DFT results

Crystal	Symmetry	measured	Functional	Average volume per atom [Å³/atom]
BiBrO₂Zn	P4mm	-	optB86b-vdW	19.1
Mn₅O₈	C2/m	volume = 10.42 Å³/atom (diffraction)	DFT (PBE)	10.5
Cd₃I₅NaSe	Cm	-	hybrid DFT (HSE06)	41.9
CuIr₂PSn₄	I4̄2m	-	DFT (r2SCAN)	25.8
CsNiO3	P63/mmc	-	r²SCAN+U	16.7
Ca3ScPd12Ge2	P21/m	-	DFT (r2SCAN)	17.5
C₄Cl₂S₄	P1	-	rev-vdW-DF2	19.9
AuNaSb	P6₃mc	-	DFT (r2SCAN)	22.9